PET-OMAD-S (machine-learned potential) predicts that cubic CsPbCl3 (space group Pm-3m) has a volume of 35.4 Å³/atom. In experiments on CsPbCl3 (Pm-3m), the volume is 35.22 Å³/atom (diffraction).
PET-OMat-S (machine-learned potential) predicts that MnCoPt3Ni3 (space group Pmm2) has a volume of 13.1 Å³/atom.
DFT (PBEsol) gives Mg2HgZnO4 (space group P4mm) a volume of 11.3 Å³/atom.
DFT (PBEsol) gives Hf5TiN6 (space group P4/mmm) (under uniaxial strain of -1% in the [100] direction) a volume of 11.0 Å³/atom.
rev-vdW-DF2 predicts that TaWSe4 (space group P-6m2) (+1.5% biaxial strain in the (0001) plane) has a volume of 21.9 Å³/atom.
optB88-vdW predicts that LiAgO (space group C2/c) (at 2.5 GPa) has a volume of 13.0 Å³/atom.
DFT (LDA) gives SbNbO4 (space group Cmmm) (at 12 GPa) a volume of 12.1 Å³/atom. Experiment gives SbNbO4 (Pna21) at ambient pressure a volume of 13.47 Å³/atom (diffraction).
GFN1-xTB (tight binding) predicts that AlB7N6P2 (space group Pm) (under an applied pressure of 1.5 GPa) has a volume of 10.5 Å³/atom.